Calculations on Y2ScInN4 in P4/mmm (-0.5% biaxial strain in the (001) plane) with PBEsol (remark: without LO-TO splitting) yield a highest-frequency Γ mode without LO–TO splitting of 487 cm-1. Calculations on gamma-indium monoselenide in R3m ([1-100], [0001] shear strain component = +4.5%) with PBEsol+D3 (remark: without LO-TO splitting) yield a highest-frequency Γ mode without LO–TO splitting of 235 cm-1. In experiments on unstrained InSe (gamma (layered), R3m), the highest zone-centre phonon is 227 cm⁻¹ (Raman). With r²SCAN, we obtain for RbC<sub>2</sub>N<sub>2</sub>Br in C2/m (in the KC<sub>2</sub>N<sub>2</sub>Br lattice) (remark: without LO-TO splitting) a highest-frequency Γ mode without LO–TO splitting of 2228 cm-1. Calculations on TiRhCuGa in F-43m with PBEsol (remark: without LO-TO splitting) yield a highest-frequency Γ mode without LO–TO splitting of 242 cm-1. Calculations on Ga<sub>2</sub>Se<sub>2</sub>Te in I4<sub>1</sub>md with PBEsol (remark: without LO-TO splitting) yield a highest-frequency Γ mode without LO–TO splitting of 283 cm-1. With PET-OMat-S (machine-learned potential), we obtain for scandium(III) selenide in C2/m (remark: without LO-TO splitting) a highest-frequency Γ mode without LO–TO splitting of 291 cm-1. Calculations on Hg<sub>2</sub>CdTe<sub>3</sub> in Cmc2<sub>1</sub> with LDA (remark: without LO-TO splitting) yield a highest-frequency Γ mode without LO–TO splitting of 165 cm-1. With PBEsol, we obtain for Mg2TiGa in P4/mmm (remark: without LO-TO splitting) a highest-frequency Γ mode without LO–TO splitting of 336 cm-1. Calculations on Ba2ZnWO6 in Fm-3m with PBEsol (remark: without LO-TO splitting) yield a highest-frequency Γ mode without LO–TO splitting of 808 cm-1. Measurements on it find a highest zone-centre phonon of 822 cm⁻¹ (powder, Raman). Calculations on Ca<sub>2</sub>SrSSe<sub>2</sub> in Immm (biaxially strained by -3.6% in the (001) plane) with r²SCAN (remark: without LO-TO splitting) yield a highest-frequency Γ mode without LO–TO splitting of 274 cm-1. Calculations on ordered GaTe<sub>0.5</sub>S<sub>0.5</sub> in R3m with HSE06+D3(BJ) (remark: without LO-TO splitting) yield a highest-frequency Γ mode without LO–TO splitting of 322 cm-1. With PBEsol, we obtain for tetragonal SrTiO3 in I4/mcm (+1% uniaxial strain along [100]) (remark: without LO-TO splitting) a highest-frequency Γ mode without LO–TO splitting of 817 cm-1. Experiment gives unstrained SrTiO3 (cubic perovskite, Pm-3m) a highest zone-centre phonon of 544 cm⁻¹ (single crystal, 300 K, infrared ellipsometry). With r²SCAN, we obtain for MnCo2Sn in Fm-3m (-1.5% biaxial strain in the (001) plane) (remark: without LO-TO splitting) a highest-frequency Γ mode without LO–TO splitting of 256 cm-1. Calculations on cyclohexasulfur (sulphur) (pressurized to 2 GPa) with r2SCAN+D3(BJ) (remark: without LO-TO splitting) yield a highest-frequency Γ mode without LO–TO splitting of 472 cm-1. Measurements on S (R-3) at ambient pressure find a highest zone-centre phonon of 471 cm⁻¹ (183 K, Raman). Calculations on V<sub>4</sub>MoZr in F-43m with PBEsol (remark: without LO-TO splitting) yield a highest-frequency Γ mode without LO–TO splitting of 348 cm-1. With PBEsol, we obtain for MgBaAsBr in P4/nmm (biaxially strained by -2% in the (110) plane) (remark: without LO-TO splitting) a highest-frequency Γ mode without LO–TO splitting of 273 cm-1. With PET-OMat-S (machine-learned potential), we obtain for Rh<sub>2</sub>MoTi<sub>3</sub> in P4/mmm (remark: without LO-TO splitting) a highest-frequency Γ mode without LO–TO splitting of 296 cm-1. Calculations on AlIrTa in I4mm with PBEsol (remark: without LO-TO splitting) yield a highest-frequency Γ mode without LO–TO splitting of 353 cm-1. With r²SCAN, we obtain for Pt<sub>3</sub>Ru<sub>2</sub> in R-3m (remark: without LO-TO splitting) a highest-frequency Γ mode without LO–TO splitting of 269 cm-1. Calculations on Ga5In3P8 in P3m1 with r²SCAN (remark: without LO-TO splitting) yield a highest-frequency Γ mode without LO–TO splitting of 385 cm-1. With PBEsol, we obtain for ordered Ge<sub>0.5</sub>Si<sub>2.5</sub>C in Pmm2 (+3.6% [100] uniaxial strain) (remark: doubtful: it relaxed to a cell whose proportions differ from the given one's by over 8%; without LO-TO splitting) a highest-frequency Γ mode without LO–TO splitting of 645 cm-1. With PBEsol, we obtain for NbTiCN in Pmma (remark: without LO-TO splitting) a highest-frequency Γ mode without LO–TO splitting of 773 cm-1. With r²SCAN, we obtain for TlBiF<sub>6</sub> in R-3 (remark: doubtful: it relaxed to a cell whose proportions differ from the given one's by over 8%; without LO-TO splitting) a highest-frequency Γ mode without LO–TO splitting of 510 cm-1. Calculations on CuCaTeF in P4/nmm (biaxially strained by +1.5% in the (001) plane) with PBEsol (remark: without LO-TO splitting) yield a highest-frequency Γ mode without LO–TO splitting of 272 cm-1. With HSE06, we obtain for SnCu<sub>4</sub> in I4/m (biaxially strained by +0.8% in the (001) plane) (remark: without LO-TO splitting) a highest-frequency Γ mode without LO–TO splitting of 188 cm-1. Calculations on Cu<sub>3</sub>Au<sub>3</sub>Ti<sub>2</sub>ZrHf<sub>3</sub> in Cmm2 (-1.2% [001] uniaxial strain) with PBEsol (remark: without LO-TO splitting) yield a highest-frequency Γ mode without LO–TO splitting of 255 cm-1. Calculations on ordered Al<sub>0.5</sub>In<sub>0.5</sub>P<sub>0.25</sub>As<sub>0.75</sub> in C2/m with CHGNet 0.3.0 (machine-learned potential) (remark: without LO-TO splitting) yield a highest-frequency Γ mode without LO–TO splitting of 336 cm-1. With HSE06+D3(BJ), we obtain for 3R-Lu<sub>2</sub>CCl<sub>2</sub> (pressurized to 4.5 GPa) (remark: without LO-TO splitting) a highest-frequency Γ mode without LO–TO splitting of 591 cm-1. Calculations on TaK<sub>3</sub>Se<sub>3</sub>S in Cm with PET-OMAD-S (machine-learned potential) (remark: without LO-TO splitting) yield a highest-frequency Γ mode without LO–TO splitting of 427 cm-1. With rVV10, we obtain for alpha-tin monoselenide (remark: without LO-TO splitting) a highest-frequency Γ mode without LO–TO splitting of 173 cm-1. With PBEsol, we obtain for η-Sn<sub>4</sub>Au in Ccce (biaxially strained by +0.8% in the (001) plane) (remark: without LO-TO splitting) a highest-frequency Γ mode without LO–TO splitting of 137 cm-1. With SevenNet-0 (machine-learned potential), we obtain for NbTiZr<sub>4</sub>N<sub>6</sub> in P3m1 (remark: without LO-TO splitting) a highest-frequency Γ mode without LO–TO splitting of 528 cm-1.